{"formula": "tetragonal VTiO4", "sg": "P-421m, No. 113", "case": "+3% (100) biaxial strain", "xc": "MACE-MPA-0 (machine-learned potential)", "E(ε) − E(0) [meV per atom]": 16.85, "avg. in-plane stress (+ = tension) [GPa]": 8.650}
{"formula": "2H-SiC", "sg": "P63mc", "measured": "SiC (cubic, F-43m): smallest direct gap 6.0 eV (300 K)", "xc": "GGA-PBE", "calculated Eg^dir [eV]": 3.970}
{"formula": "orthorhombic CFTS", "sg": "Fmm2, No. 42", "case": "[100] axis strained by +1.5%, remaining dimensions unchanged", "xc": "PBE0", "maximum site-projected spin moment [μ_B]": 3.428}
{"formula": "Ti2CN", "sg": "P4/mmm", "case": "on the lattice of Zr2CN", "measured": "unstrained Ti2CN (alloy, Fm-3m): Young's modulus 430 GPa (sound velocity)", "xc": "SevenNet-0 (machine-learned potential)", "G_Hill [GPa]": 64.35, "Hill Young's modulus EH [GPa]": 154.6, "second-order elastic constant C11 [GPa]": 185.9, "second-order elastic constant C12 [GPa]": 10.16, "second-order elastic constant C13 [GPa]": 59.18, "second-order elastic constant C33 [GPa]": 146.9}
{"formula": "TiN", "sg": "P63/mmc", "measured": "TiN (Fm-3m): density 5.29 g/cm³", "xc": "GGA-PBEsol", "crystallographic density Dx [g/cm3]": 5.532, "average nearest-neighbor distance ⟨dNN⟩ [Å]": 2.104, "unit-cell parameter a [Å]": 2.910, "unit cell dimension c [Å]": 5.064, "⟨d⟩ from the Ti site to its 6 NNs [Å]": 2.104}
{"formula": "tetragonal RbCs2F3", "sg": "I4/mmm, No. 139", "case": "+2.4% equibiaxial strain in (110), other strain components zero", "xc": "PBE0@PBE", "calculated Eg^dir [eV]": 7.922}
{"formula": "MgZnO2", "sg": "P3m1", "case": "P3m1 order with 33% unlike pairs", "xc": "GGA-PBE", "heat of formation [eV per atom]": -2.05}
{"formula": "tetragonal In4Ag3", "sg": "I4/mmm, No. 139", "case": "-3% (001) biaxial strain", "xc": "DFT-LDA", "density of states N(E) averaged over approximately EF ± 0.2 eV [states/eV per atom]": 0.325, "E(ε) − E(0) [meV per atom]": 11.93, "avg. in-plane stress (+ = tension) [GPa]": -3.289}
{"formula": "Tl2MnO2F", "sg": "C2/m", "xc": "PBE+U", "mean atomic volume [Å3/atom]": 16.6}
{"formula": "antimony oxybromide", "case": "free-standing 2D crystal", "xc": "HSE06 hybrid DFT", "electron affinity χ [eV]": 4.53}
{"formula": "tetragonal Pb2RbCsF6", "sg": "P4/mmm, No. 123", "xc": "GGA-PBE", "conduction-band effective mass [m0]": 0.49}
{"formula": "joegoldsteinite (manganese thiochromite)", "xc": "r2SCAN+rVV10", "remark": "not the ground state", "conduction-band effective mass [m0]": 0.57}
{"formula": "tetragonal Ga2BaB2", "sg": "I4/mmm, No. 139", "xc": "GGA-PBEsol", "remark": "doubtful: it includes the strain energy of another functional's geometry", "heat of formation [eV per atom]": 0.25}
{"formula": "trigonal GaInN2", "sg": "P3m1, No. 156", "case": "[11-20] axis strained by -1.5%, remaining dimensions unchanged", "xc": "GFN1-xTB (tight binding)", "lowest optical-branch frequency at the BZ center (negative for an imaginary mode) [cm-1]": 78.25}
{"formula": "rhombohedral CdK4P2", "sg": "R-3m, No. 166", "case": "[11-20] axis strained uniaxially by +1.6%", "xc": "r2SCAN meta-GGA", "lowest optical-branch frequency at the BZ center (negative for an imaginary mode) [cm-1]": 51.19}
{"formula": "monoclinic VHfO4", "sg": "Pc, No. 7", "case": "-3% (001) biaxial strain", "xc": "r2SCAN meta-GGA", "remark": "doubtful", "E(ε) − E(0) [meV per atom]": 24.79}